First-principles data

palladium selenide Pd<sub>3</sub>Se in No. 63
functional: r2SCAN+SOC
computed energy band gap: 0.00 eV

SnGeS2 in Pmc21, 3 + 3 superlattice
functional: HSE06
computed energy band gap: 1.55 eV

lithium calcium chloride LiCaCl<sub>3</sub> in No. 161
functional: MN12-SX
computed energy band gap: 6.65 eV

scandium aluminum gallium nitride Sc<sub>2</sub>AlGaN<sub>4</sub> in No. 6, 3 + 3 superlattice
functional: r2SCAN
computed energy band gap: 3.07 eV

ScTaIr2Sb2 in Pmn21
functional: PBEsol
computed energy band gap: 0.67 eV

TiSnSe<sub>2</sub>S<sub>2</sub> in No. 10, 2 + 2 superlattice
functional: HSE06+D3(BJ)
computed energy band gap: 0.00 eV

fluorite-type CuAl<sub>2</sub>
functional: BEEF-vdW
computed energy band gap: 0.00 eV
experiment: CuAl2 (CuAl2 type, I4/mcm): band gap = 0 eV (a metal, no gap)

V-Cu-Al-In compound V<sub>2</sub>Cu<sub>2</sub>AlIn in No. 99, 1 + 1 superlattice
functional: r2SCAN
computed energy band gap: 0.00 eV

Sc-W-Fe compound ScWFe in No. 74
functional: BLYP
computed energy band gap: 0.00 eV

Pd<sub>2</sub>Pb<sub>2</sub>SeS in No. 4, 4 + 4 superlattice
functional: r2SCAN
computed energy band gap: 0.00 eV

Fe-Co-Ni-Pt compound FeCo<sub>2</sub>Ni<sub>2</sub>Pt in No. 8, 2 + 2 superlattice
functional: PBEsol
computed energy band gap: 0.00 eV

Hf3Zr3CN in P3, 1 + 1 superlattice
functional: PBEsol
computed energy band gap: 0.00 eV

SrGeN in P4/nmm
functional: PBEsol
computed energy band gap: 0.00 eV

Ga<sub>2</sub>AlBP<sub>3</sub>Sb in No. 156, 1 + 1 superlattice
functional: HSE06
computed energy band gap: 0.00 eV

Cu-Ir-Al compound CuIrAl<sub>4</sub> in No. 59, 2 + 2 superlattice
functional: HSE06
computed energy band gap: 0.00 eV

ZrTl3Cd3 in R3m, 2 + 2 superlattice
functional: PBEsol
computed energy band gap: 0.00 eV

Ti-Cu compound TiCu<sub>3</sub> in No. 59
functional: PBEsol+DMFT
computed energy band gap: 0.00 eV

TiNb in P-6m2, 1 + 1 superlattice
functional: PBEsol
computed energy band gap: 0.00 eV

barium strontium nickel sulfide BaSrNi<sub>2</sub>S<sub>6</sub> in No. 187, 1 + 1 superlattice
functional: LDA
computed energy band gap: 0.00 eV

MnSnNi6 in P4/mmm, 1 + 1 superlattice
functional: WC
computed energy band gap: 0.00 eV

AuO in C2/m
functional: sX-LDA
computed energy band gap: 0.72 eV

Hf-Ru-Cu compound HfRu<sub>2</sub>Cu in No. 123
functional: TM
computed energy band gap: 0.00 eV

SnPbSb<sub>2</sub>O<sub>4</sub>ICl in No. 8, 2 + 2 superlattice
functional: HSE06
computed energy band gap: 2.69 eV

SiGeO<sub>4</sub> in No. 82, 3 + 3 superlattice
functional: GW (G0W0 from r2SCAN)
computed energy band gap: 7.97 eV

2H-WTe<sub>2</sub>
functional: r2SCAN
computed energy band gap: 0.99 eV
experiment: WTe2 (1T' monolayer, Pmn21): band gap = 0.06 eV (monolayer, film, doped, ARPES)

Ag<sub>2</sub>SiTeSe<sub>2</sub> in No. 36
functional: HSE06
computed energy band gap: 1.69 eV

Ti4GaCuZn6 in P2/m, 1 + 1 superlattice
functional: PBEsol
computed energy band gap: 0.00 eV

nickel antimonide Ni<sub>3</sub>Sb in No. 221
functional: vdW-DF3-opt1
computed energy band gap: 0.00 eV

chromium molybdenum germanide Cr<sub>3</sub>Mo<sub>3</sub>Ge<sub>2</sub> in No. 148, 2 + 2 superlattice
functional: LDA
computed energy band gap: 0.00 eV

PtAuIn3 in P2/m, 1 + 1 superlattice
functional: HSE06
computed energy band gap: 0.00 eV

manganese cobalt nitride MnCoN<sub>2</sub> in No. 115, 1 + 1 superlattice
functional: HSE03
computed energy band gap: 0.00 eV

wurtzite GaAs in P63mc
functional: HSE06
computed energy band gap: 1.28 eV
experiment: GaAs (zincblende, F-43m): band gap = 1.42 eV (300 K, spectroscopic ellipsometry)